[r2SCAN] La3O3(PO4) (C2/m): magnetic moment = 0.0 μB/atom
[r²SCAN+rVV10] Cd2GaBi5 (Cm, #8): magnetic moment = 0.0 μB/atom
[r2SCAN] Zn2Ni3SnO8 (C2/m): density = 6.21 g/cm³, energy above competing phases = 18 meV/atom, cohesive energy = 4.49 eV/atom, states at Fermi level = 0.04 per eV per atom
[G₀W₀@r²SCAN] Mg3TeO6 (magnesium orthotellurate) (R-3, #148), start: r²SCAN: least direct gap by G0W0 from r2SCAN = 6.59 eV, excess of the least direct gap over the band gap by G0W0 from r2SCAN = 0.25 eV
[HSE06 with spin-orbit coupling] Ga3AlP4 (I-42m, #121): valley splitting of the valence edge in HSE06 = 0.000 meV, excess of the least direct gap over the band gap with spin-orbit coupling in HSE06 = 0.02 eV
[r2SCAN] Pm2SeO6 (P21/c, #14): formation energy = -2.5 eV/atom
[r2SCAN] La2Pd4Ga3 (Cmce, #64), (131) surface plane: work function = 3.7 eV
[r²SCAN+U, of the electrons alone, at long wavelengths] scheelite-type strontium tungstate: birefringence = 0.008, refractive index = 1.829 [expt.: refractive index = 1.8719 (at 589 nm, along c)]
[r2SCAN] BaLa2ZnO5 (Pnma, #62): formation energy = -3.0 eV/atom
[r2SCAN] ZrPt2Cu (Pmmn, #59), (100) surface plane (remark: on (100), O next to Zr, H to Pt and Zr): barrier to splitting adsorbed H2O in r2SCAN = 0.41 eV, transition-state energy for splitting H2O in r2SCAN = -0.624 eV
[r²SCAN+D4] TiTaSe4 (P2/m): exfoliation energy = 18.0 meV/Å², exfoliation energy without the dispersion term = 5.76 meV/Å²
[r2SCAN] Li2AlBO4 (I-4, #82), (110) surface plane: surface energy = 1.4 J/m2
[r2SCAN] Li2IrAl (F-43m, #216), (110) surface plane: work function = 3.8 eV
[r2SCAN] CsAu3S2 (P-3m1, #164): volume = 30 Å³/atom [expt.: volume = 28.11 Å³/atom (diffraction)]
[r2SCAN] KPt3Ga2 (P6/mmm, #191), (10-10) surface plane: work function = 2.9 eV
[r²SCAN+rVV10] Fe6ZnInN2 (Fm-3m, #225): density = 8.02 g/cm³, energy above competing phases = 52 meV/atom, cohesive energy = 4.39 eV/atom, states at Fermi level = 0.74 per eV per atom
[r2SCAN] Gd3Ni2Si2N3 (I4/mmm): density = 8.04 g/cm³, energy above competing phases = 8 meV/atom, cohesive energy = 5.82 eV/atom, states at Fermi level = 0.27 per eV per atom
[r²SCAN+rVV10] Ba2Bi2O5 (P21/c, #14), V_Bi^{×} defect: change of the net moment by a vacancy = 1 μB
[r²SCANh] Cu16Ga15BTe16S16 (P1): calculated band gap = 1.6 eV
[r²SCAN, against HSE06's band edges] FePS (P21/c), Co on Fe's site: dopant donor level below the conduction-band bottom = 0.34 eV, defect's deepest level, from the nearer band edge = 0.34 eV
[r²SCAN+rVV10] BaP8 (P-1): formation energy = -0.4 eV/atom
[r²SCAN+rVV10] BiPd2Te2 (P63/mmc, #194), (0001) surface plane: surface energy = 0.3 J/m2
[r2SCAN] AgZn2AlSe4 (I-42m, #121): volume = 24 Å³/atom
[r2SCAN] TaP2 (tantalum diphosphide) (C2/m, #12): formation energy = -0.8 eV/atom